When Li₂CdGe (Fm3̄m) is calculated with DFT (PBEsol), the average DOS within approximately ±0.2 eV of the Fermi level is 0.327 states/eV per atom and the mean magnitude of the group velocity on the Fermi surface is 8.801 10⁵ m/s. When PdNiSi₂ (P2₁/m) (biaxial ε_∥ = +1.5%, (001) plane) is calculated with rSCAN, the average DOS within approximately ±0.2 eV of the Fermi level is 0.275 states/eV per atom. Measurements on MgO (Fm-3m) find a static permittivity of 9.7 (298 K). When MgO (P6₃mc) is calculated with DFT (PBE), the ε(0) is 6.0. We ran SevenNet-l3i5+D3(BJ) (machine-learned potential) on ScIn₂AlO₆ (R3) (+3% uniaxial strain parallel to [11̄00]) and found that its energy relative to the unstrained structure is 6.670 meV atom⁻¹ and its uniaxial stress (tension positive) is 6.239 GPa. When Bi₂ScAlO₆ (P4/mmm) (at 16 GPa) is calculated with r2SCAN meta-GGA, the relative change in volume ΔV/V_0 is -7.182 %. We ran DFT (PBE) on GaAl₂Sb₃ (Imm2) and found that its mean atomic volume is 30.3 Å^3/atom. We ran DFT (PBEsol) on cassiterite (SnO₂) (biaxial ε_∥ = +2.4%, (110) plane) and found that its min. optical phonon freq. at Γ (imag. as negative) is 123.9 cm-1. In experiments on FePO4 (Cmcm), a = 5.231, b = 7.774, c = 6.333 Å (neutron powder diffraction, on the paper's own axes). In experiments on FePO4 (FePO4-II (high-pressure phase), Cmcm), the density is 3.84 g/cm³. We ran DFT (PBE) on FePO₄-II (biaxial ε_∥ = +1%, (001) plane) and found that its a-axis lattice constant is 5.360 Å, its cell length b is 8.000 Å, its cell parameter along the c axis is 6.403 Å, its calculated density is 3.648 g/cm³, its average nearest-neighbour interatomic distance is 1.613 Å and its shortest center-to-vertex distance in the O coordination polyhedron is 1.537 Å. When Ni₂MnHg (Fm3̄m) is calculated with DFT (PBE), the average DOS within approximately ±0.2 eV of the Fermi level is 0.665 states/eV per atom, the mean magnitude of the group velocity on the Fermi surface is 4.295 10⁵ m/s, the spin polarisation of the electronic states near the Fermi level is -37.85 % and the max. atomic spin moment m_s is 3.618 μ_B. When a sheet of SnSe is calculated with MACE-MPA-0 (machine-learned potential) (remark: without LO-TO splitting), the top zone-centre optical mode is 182 cm-1. When BaAl₂ZrO₆ (P2₁/m) (at 1.5 GPa) is calculated with DFT (PBEsol), the maximum distance from O to its first-shell neighbors is 1.868 Å and the relative change in volume ΔV/V_0 is -2.066 %. We ran DFT (PBE) on WTeO6 (R-3) (+3% biaxial strain in the (0001) plane, other dimensions held) and found that its ε(0) is 38.0. When SnSi₃CGe₃ (Cm) is calculated with PBE+D3(BJ) (remark: doubtful: the gap is so narrow that the bands may be crossed or inverted), the computed min. direct gap is 0.028 eV. In the lab, unstrained SrNbO3 (Pnma) shows a volume of 13.07 Å³/atom (diffraction). When cubic perovskite SrNbO₃ (+1.6% uniaxial strain parallel to [111]) is calculated with DFT (PBEsol), the mean atomic volume is 13.0 Å^3/atom. We ran DFT (PBEsol) on Ac₂ZnHg (Fm3̄m) and found that its min. optical phonon freq. at Γ (imag. as negative) is 64.91 cm-1. We ran HSE06@PBE on Al₈Te₄Se₃S (P3m1) (biaxial ε_∥ = -1.2%, (0001) plane) and found that its computed band gap is 1.61 eV. When Mo₄AlS₈ (F4̄3m) is calculated with DFT-LDA, the average DOS within approximately ±0.4 eV of the Fermi level is 0.535 states/eV per atom. We ran r2SCAN meta-GGA on W₂SeTe₃ (P3̄m1) (remark: doubtful: it includes the strain energy of another functional's geometry) and found that its total energy with respect to the P3m1 configuration with 7% unlike-atom pairs is 1.082 meV atom⁻¹. When Hg₂AsBr (R3m) is calculated with PBE+D3(BJ), the computed band gap is 0.00 eV. We ran DFT (PBEsol) on KSbCrO₃ (Imm2) and found that its net magnetization is 0.47 μB per atom. We ran DFT (PBEsol) on Y₂ScInN₄ (R3m) and found that its mean atomic volume is 13.1 Å^3/atom. When Co₂Ti₂O₇ (Fdd2) is calculated with PBE+U, the max. atomic spin moment m_s is 3.050 μ_B. When AlBP₂ (Amm2) is calculated with DFT-LDA, the average DOS within approximately ±0.4 eV of the Fermi level is 0.087 states/eV per atom. When a two-dimensional crystal of WMoS₄ (uniaxial ΔL/L_0 = -2% along the in-plane direction orthogonal to a shortest lattice vector) is calculated with vdW-DF-cx, the E_vac − E_VBM is 5.93 eV.